- Ba2SrSnN [Imma]: r²SCAN+rVV10 (remark: the magnetic order is undecided) magnetic moment 0.17 μB per atom
- Cs2Pd3ZrF12 [R-3m]: DFT (r2SCAN) volume 18.9 Å³ per atom
- CuZn₂AlPo₄ [Pmn2₁]: DFT (r2SCAN) volume 31.1 Å³ per atom
- ScTaFe₄ [P3̄m1]: DFT-PBE density 9.14 g/cm³, energy above competing phases 20 meV/atom, cohesive energy 5.55 eV/atom, states at Fermi level 1.01 per eV per atom
- Nb₃V₃Sn₂ [R32]: DFT-PBE density 8.10 g/cm³, energy above competing phases 26 meV/atom, cohesive energy 5.52 eV/atom, states at Fermi level 1.67 per eV per atom
- KFePdF₆ [Pmma]: r²SCAN linear response, Monte Carlo Néel temperature by linear response 622 K
- BiGaO₃ [Cm], compare: mixture: DFT-PBEsol volume in PBEsol 12.92 Å³ per atom, formation energy in PBEsol -1.589 eV per atom
- NaCo₂S₂ [I4/mmm], double counting: fixed, kelvin: 600: PBEsol+DMFT at 600 K with a fixed double counting, paramagnetic paramagnet's gap by DMFT 0.0 eV, mass enhancement by DMFT 3.0, electronic heat capacity coefficient γ by DMFT, per formula unit 94.0 mJ/(mol K²), paramagnet's largest lasting local moment along one axis by DMFT 1.3 μB, largest instantaneous local moment along one axis by DMFT 1.83 μB
- rock-salt CuI: r²SCAN+rVV10 density 6.95 g/cm³, energy above competing phases 221 meV/atom, cohesive energy 2.77 eV/atom, states at Fermi level 0.16 per eV per atom; vs measured: CuI (F-43m): cohesive energy = 2.65 eV per atom; CuI (marshite, F-43m): density = 5.63 g/cm³
- Li₂CrN₂ [P3̄m1]: DFT (r2SCAN) magnetic moment 0.40 μB per atom
- K₂Pt₅Cl₁₂ [P1̄]: hybrid DFT (HSE06) calculated band gap 2.68 eV
- KCaBi [P4/nmm]: hybrid DFT (HSE06) calculated band gap 1.49 eV
- LiBaPO₄ [P6₃]: DFT (r2SCAN) magnetic moment 0.00 μB per atom
- RbPCl6 [R-3m]: r²SCAN+rVV10 magnetic moment 0.00 μB per atom
- NiAs-type TiSe: DFT (r2SCAN) volume 18.1 Å³ per atom; vs measured: volume = 17.06 Å³/atom (diffraction)
- MnIrSn [F4̄3m]: DFT (r2SCAN) density 10.52 g/cm³, energy above competing phases 24 meV/atom, cohesive energy 4.87 eV/atom, states at Fermi level 0.42 per eV per atom
- Ti5GeSi2 [Cmcm]: DFT-PBE volume 15.7 Å³ per atom
- RuSiS [Pmn2₁]: hybrid DFT (HSE06) calculated band gap 1.29 eV
- Sr₄Sn₃VO₁₂ [P2₁]: r²SCANh volume 12.8 Å³ per atom
- Cd₂SiTe₄ [P4̄2m]: HSEsol calculated least direct gap 1.77 eV, density 5.53 g/cm³, energy above competing phases 29 meV/atom
- Cs₂Ni(PO₄)(OH) [P2₁/m]: DFT (r2SCAN) magnetic moment 0.00 μB per atom
- Lu5IrSb3 [P63/mcm]: DFT (r2SCAN) (remark: the magnetic order is undecided) largest atomic moment 0.16 μB, magnetisation 0.00 T, size of the spin polarisation at Fermi level 0.0 %, lead of parallel spins over the best other order -2 meV per magnetic atom
- CrTi₃N₄ [Pm3̄m]: DFT (r2SCAN) magnetic moment 0.29 μB per atom
- MnMo₂O₄ [I4₁/amd]: r²SCAN+U+rVV10 volume 12.4 Å³ per atom